DFT results

| Crystal | Symmetry | System | Functional | Result | expt. |
|---|---|---|---|---|---|
| fluorite-type CoSi2 | Fm-3m | -1% biaxial strain in the (001) plane | GFN1-xTB (tight binding) | energy relative to the unstrained cell 1.390 meV/atom; mean in-plane stress, positive in tension -1.595 GPa | - |
| cubic CdRh2In | Fm-3m | - | HSE | lowest optical phonon at the zone centre (negative if imaginary) 160.7 cm⁻¹ | - |
| Bi2Se2IBr | Pm | +0.8% uniaxial strain along [001] | LDA | lowest optical phonon at the zone centre (negative if imaginary) 40.46 cm⁻¹ | - |
| FeSi-type PtAl | - | +3.6% [111] uniaxial strain | HISS | calculated band gap 0.0 eV | unstrained PtAl (cubic chiral B20 (FeSi type), P213): band gap = 0 eV (metallic, no gap) |
| tetragonal Pb2GaNbO6 | I4/m | - | WC | calculated band gap 2.6 eV | - |
| orthorhombic titanium trisulphide | Cmcm | - | HSE06+D3(BJ) | volume 18 Å³ per atom | TiS3 (P21/m): volume = 18.12 Å³/atom (293 K, diffraction) |
| rhombohedral In2Al3P4As | R3m | - | HSE | formation energy -0.5 eV per atom | - |
| tetragonal Ba3Ti2S7 | I4/mmm | - | GGA-PBEsol | lowest optical phonon at the zone centre (negative if imaginary) 16.97 cm⁻¹ | - |
| rhombohedral Cd4PbSTe4 | R3m | - | BLYP+D3(BJ) | calculated band gap 0.4 eV | - |
| trigonal TaMoCSe2 | P3m1 | - | LDA | formation energy -0.6 eV per atom | - |
| K2AgSb | Cmcm | -2.25% uniaxial strain along [100] | vdW-DF3-opt1 | energy relative to the unstrained cell 2.299 meV/atom; uniaxial stress, positive in tension -0.958 GPa | - |
| hexagonal ScMo2B6 | P6/mmm | - | r²SCAN | density 6.221 g/cm³; mean distance to the nearest neighbour 1.978 Å; lattice constant a 5.318 Å; lattice constant c 3.288 Å; mean distance from the Mo site to its 12 nearest neighbours 2.415 Å | - |